Calculated properties

PBEsol run on La4Pt2Pd2As3P [C2], -1% biaxial strain in the (001) plane finished: calculated VBM–CBM gap = 0.00 eV
sX-LDA run on orthorhombic Al2InAs3 [#36], uniaxial strain ε = -1.5% along [001] finished: calculated VBM–CBM gap = 1.63 eV
M06-SX run on tetragonal Pb2Mg2SSe3 [#99], ε_biax = +3% in the (110) plane finished: calculated VBM–CBM gap = 1.63 eV
r2SCAN run on cubic NaBaTiBiO6 [#216], keeping the NaSrTiBiO6 lattice finished: calculated VBM–CBM gap = 1.41 eV
HSE06 run on cubic ZrRuFeSn [#216] finished: calculated VBM–CBM gap = 1.28 eV
HSE06+D3(BJ) run on C6H10N2O4 [Ibam], at 4.5 GPa finished: calculated VBM–CBM gap = 2.27 eV
r2SCAN run on monoclinic ordered Mn8Sn0.5Ge0.5 [#12], uniaxial strain ε = +2.4% along [010] finished: calculated VBM–CBM gap = 0.00 eV
HSE06@PBE run on orthorhombic PbSnS2 [#38] finished: calculated VBM–CBM gap = 1.03 eV [expt.: PbSnS2 (Pnma): optical gap 1.05 eV]
HSE06 run on tetragonal BaSrPt [#129] finished: calculated VBM–CBM gap = 0.00 eV
r2SCAN run on orthorhombic Nb3W3Mo2 [#35], uniaxial strain ε = +2% along [100] finished: calculated VBM–CBM gap = 0.00 eV
HSE06+D3 run on cubic C4H12Br4FeAs [#216] finished: calculated VBM–CBM gap = 3.23 eV
r2SCAN run on trigonal Cd4S2SeTe [#156], uniaxially strained by -3% along [0001], zero transverse strain finished: calculated VBM–CBM gap = 0.53 eV
HSE12s run on orthorhombic Hf4Fe4Co2Rh2AlIn3 [#42] (remark: doubtful) finished: calculated VBM–CBM gap = 0.95 eV
r2SCAN run on orthorhombic ordered Hg0.25Zn0.75S [#38], ordered Imm2 structure finished: calculated VBM–CBM gap = 1.50 eV
HSE06 run on NaSr2Fe2N3 [C2/c], -1.5% uniaxial strain along [100] finished: calculated VBM–CBM gap = 1.70 eV
HSE06+D3(BJ) run on monoclinic Hf2ReS3Se3 [#8], ε_biax = +1% in the (001) plane finished: calculated VBM–CBM gap = 0.00 eV
HSE06 run on rhombohedral GaCuO2 [#166], keeping the AuCuO2 lattice finished: calculated VBM–CBM gap = 0.90 eV [expt.: unstrained GaCuO2 (delafossite): optical gap 3.6 eV (direct absorption edge)]
HSE06 run on YbLa2O4I [P4/mmm] (remark: 4f levels left out) finished: calculated VBM–CBM gap = 3.93 eV
r2SCAN run on Ti6Al3C2N [P6322], -0.75% biaxial strain in the (0001) plane finished: calculated VBM–CBM gap = 0.00 eV
HSE06 run on trigonal In3LaAs2 [#164], keeping the Li3LaAs2 lattice finished: calculated VBM–CBM gap = 0.00 eV
LDA run on rhombohedral BaZrN2 [#166], ε_biax = +0.8% in the (10-10) plane finished: calculated VBM–CBM gap = 0.00 eV [expt.: unstrained BaZrN2 (P4/nmm): band gap 1.97 eV (polycrystal, optical absorption edge)]
r2SCAN run on orthorhombic LaSc3O6 [#44], (010) plane strained biaxially by +1%, remaining dimensions unchanged finished: calculated VBM–CBM gap = 4.08 eV
PBE0@PBE run on monoclinic AuCl3 [#14], pressurized to 2 GPa finished: calculated VBM–CBM gap = 3.05 eV
HSEsol run on orthorhombic Rh5Cu2 [#71], keeping the Co5Cu2 lattice finished: calculated VBM–CBM gap = 0.00 eV
PBEsol+U run on cubic ErZrCo2 [#225] finished: calculated VBM–CBM gap = 0.00 eV
PBEsol+SOC run on tetragonal Nb2MnFeIr2Al2 [#115], (001) plane strained biaxially by +1.5%, remaining dimensions unchanged finished: calculated VBM–CBM gap = 0.00 eV
HSE06 run on tetragonal ordered Mg0.4Hg0.6Te [#119] finished: calculated VBM–CBM gap = 1.11 eV
HSE06 run on hexagonal BeSe [#194] finished: calculated VBM–CBM gap = 1.11 eV [expt.: BeSe (adamantine, F-43m): band gap 4.3 eV (300 K)]
HISS+SOC run on tetragonal PtRhNiAl3 [#99], uniaxially strained by +2.4% along [110], zero transverse strain finished: calculated VBM–CBM gap = 0.00 eV
vdW-DF3-opt1 run on triclinic C6H14N4O4Te2 [#2], pressurized to 2 GPa finished: calculated VBM–CBM gap = 1.32 eV
mBJ run on CsCdZn3As3 [Pmm2] finished: calculated VBM–CBM gap = 0.78 eV
optPBE-vdW run on Nb2Ga3 [Cmcm] finished: calculated VBM–CBM gap = 0.00 eV